DFT results

Compound & Symmetry & System & Functional & Remark & Result & expt. \\
\hline
TiVMo2S8 & P-1 & - & vdW-DF & - & density of electronic states g(E) within roughly 0.4 eV on either side of the Fermi level 0.637 states/eV per atom; spin polarization P close to the Fermi level 7.32 %; maximum spin magnetic moment on a single atom 1.021 μB & - \\
Mg$_{3}$Cd$_{3}$S$_{3}$Te$_{2}$Se & P31m & neutral selenium antisite on the tellurium site (Se$_{Te}$), 36-atom supercell & HSE06@PBE & - & calculated largest E$_{g}$ near the Fermi energy 1.878 eV; calculated gap between the highest occupied and lowest unoccupied levels 1.878 eV & - \\
RuFe$_{2}$(001) surface & Fmmm & thickness t = 6.2 Å & DFT (PBE) & - & density of electronic states g(E) within roughly 0.2 eV on either side of the Fermi level 1.416 states/eV per atom; spin polarization P close to the Fermi level -9.24 %; maximum spin magnetic moment on a single atom 2.799 μB & - \\
Al$_{4}$AsP$_{3}$ & P$\bar{4}$3m & - & MACE-MPA-0+D3(BJ) (machine-learned potential) & - & longitudinal wave speed c$_{L}$ in a polycrystal 7.531 km s⁻¹; transverse acoustic velocity v$_{T}$ in polycrystalline form 3.912 km s⁻¹; θ$_{D}$^el 474.5 K & - \\
Mg$_{3}$Sb$_{2}$ & P$\bar{3}$m1 & indium-on-magnesium substitution (In$_{Mg}$) (7-fold site), 1 out of 18 & mBJ & - & calculated gap between the highest occupied and lowest unoccupied levels 0.000 eV & - \\
MgZnO2 & P4/mmm & - & hybrid DFT (HSE06) & - & calculated largest E$_{g}$ near the Fermi energy 3.474 eV; calculated gap between the highest occupied and lowest unoccupied levels 3.474 eV & Mg0.5Zn0.5O (alloy): band gap = 4.5 eV (film, metastable solid solution) \\
Pt(001) surface & - & thickness t = 11.9 Å & DFT (PBE) & - & average distance from each atom to its closest neighbor 2.780 angstrom; slab thickness d between the centres of the outermost atoms 9.807 angstrom; closest atom–atom distance 2.768 angstrom & - \\
W$_{2}$S$_{3}$Te & Pmc2$_{1}$ & freestanding sheet, 2 ML & HSE03 & doubtful & E$_{vac}$ − E$_{CBM}$ 3.20 eV & - \\
diamond-cubic Ge & Fd-3m & B substituting for Ge, 1 in 54 & DFT (PBE) & - & a-axis lattice constant 5.723 angstrom; average distance from the impurity site to the 4 nearest atoms 2.181 angstrom; lattice volume change on a per-atom basis -2.362 % & - \\
cubic SrSi$_{2}$ & - & - & PBE+D3(BJ) & doubtful: it includes the strain energy of another functional's geometry & E$_{f}$ -0.48 eV/atom & SrSi2 (I41/amd): formation enthalpy = -120.9 kJ/mol (298 K, Knudsen effusion mass spectrometry and weight loss) \\
Mo$_{2}$S$_{3}$Se & C2/m & freestanding sheet, 2 ML & rev-vdW-DF2 & - & E$_{vac}$ − E$_{CBM}$ 4.65 eV & - \\
Cd2MgZnSn4O12 & R3 & - & DFT (PBEsol) & - & calculated energy gap 1.27 eV & - \\
PdAs$_{2}$ & - & (001)-oriented film, approx. thickness 9 Å, Bi instead of the outermost As & DFT (r2SCAN) & - & density of electronic states g(E) within roughly 0.2 eV on either side of the Fermi level 0.482 states/eV per atom & - \\
In$_{2}$GaAs$_{2}$Sb & P3m1 & neutral missing indium atom (v$_{In}$) (next to 3 As and 1 Sb), supercell size: 24 atoms, reference: pure elements & RPBE & - & E$_{f}$ 2.70 eV & - \\
TaNb$_{3}$N$_{4}$(11$\bar{2}$0) surface & P$\bar{6}$m2 & thickness t = 4.5 Å & SevenNet-l3i5 (machine-learned potential) & - & E$_{surf}$ 1.70 J/m2 & - \\
TiSi & Cmmm & (010) surface, 12.4 Å film & DFT (LDA) & doubtful: it includes the strain energy of another functional's geometry & E$_{surf}$ 1.51 J/m2 & - \\